{"formula": "Al2Zn3S5Se", "sg": "R3", "case": "+1% (0001) biaxial strain", "xc": "PET-OMat-S (machine-learned potential)", "ΔE vs. the undeformed cell [meV per atom]": 1.324, "average in-plane stress (tensile positive) [GPa]": 1.016}
{"formula": "Ni3Mn3Fe", "sg": "R3m", "xc": "PET-OMat-S (machine-learned potential)", "c44 [GPa]": 92.10, "νH": 0.221, "aggregate compressional wave velocity VP [km s⁻¹]": 5.741, "polycrystalline shear wave velocity [km s⁻¹]": 3.438, "Debye temperature (elastic) [K]": 513.5}
{"formula": "NbInP2O8", "sg": "C2/m", "case": "at 9 GPa", "xc": "GGA-PBEsol", "strong-absorption edge at α = 10 × 10⁴ cm⁻¹ [eV]": 0.740, "optical constant n at 193 nm": 1.805, "extinction coefficient κ (λ = 193 nm)": 0.745}
{"formula": "orthorhombic SnWO4", "xc": "MACE-MPA-0+D3(BJ) (machine-learned potential)", "cell volume per atom [Å³ per atom]": 14.1, "measured": "volume = 13.65 Å³/atom (diffraction)"}
{"formula": "ZnLiBN2", "sg": "I-4m2", "xc": "LDA", "cell volume per atom [Å³ per atom]": 11.6}
{"formula": "PbInTlCaBr6", "sg": "R3", "xc": "GGA-PBEsol", "theoretical band-gap energy [eV]": 2.85}
{"formula": "UKCsBr6", "sg": "F-43m", "case": "+1% (111) biaxial strain", "xc": "GGA-PBEsol", "lattice parameter a [Å]": 10.93, "ρ [g/cm3]": 4.525, "mean nearest-neighbour (NN) spacing [Å]": 2.989, "shortest K–X distance (X in the first shell) [Å]": 3.835, "longest K–neighbour distance in the first coordination sphere [Å]": 3.886, "lattice strain perpendicular to the (111) planes [%]": -0.674}
{"formula": "Fe3CrNb2", "sg": "P6_3/mmc", "xc": "PET-OMat-S (machine-learned potential)", "incompressibility [GPa]": 160}
{"formula": "Fe2Ca6O", "sg": "Fm-3m", "xc": "r²SCAN", "remark": "doubtful: the run may have ended in a false, metastable or unconverged electronic or spin state", "cell volume per atom [Å³ per atom]": 26.8}
{"formula": "Ti3AuIn2", "sg": "P4/mmm", "case": "-1.5% biaxial strain in the (001) plane", "xc": "rMS-RPBEl", "remark": "doubtful", "ΔE vs. the undeformed cell [meV per atom]": 4.861}
{"formula": "BiSn2Au4Sb", "sg": "F222", "xc": "r²SCAN", "remark": "doubtful: it includes the strain energy of another functional's geometry", "total energy with respect to the I4/mmm-ordered phase [meV per atom]": -3.138}
{"formula": "Zn2HgCdTe4", "sg": "Pm", "case": "+2.4% (001) biaxial strain", "xc": "HSE06", "longest Te–neighbour distance in the first coordination sphere [Å]": 2.875, "lattice strain perpendicular to the (001) planes [%]": -1.955}
{"formula": "HfTaSe3Te", "sg": "P3m1", "xc": "LDA", "enthalpy of formation [eV per atom]": -0.95}
{"formula": "CoHgS2", "sg": "R-3m", "xc": "MACE-MPA-0 (machine-learned potential)", "remark": "doubtful: it relaxed to a cell whose proportions differ from the given one's by over 8%", "cell volume per atom [Å³ per atom]": 20.0}
{"formula": "Mn2WNb", "sg": "P4/mmm", "case": "ordering with P4/mmm symmetry, 33% of pairs unlike", "xc": "GGA-PBEsol", "cell volume per atom [Å³ per atom]": 13.4}
{"formula": "CuAgBaAs2", "sg": "P4/nmm", "xc": "r²SCAN", "enthalpy of formation [eV per atom]": -0.61}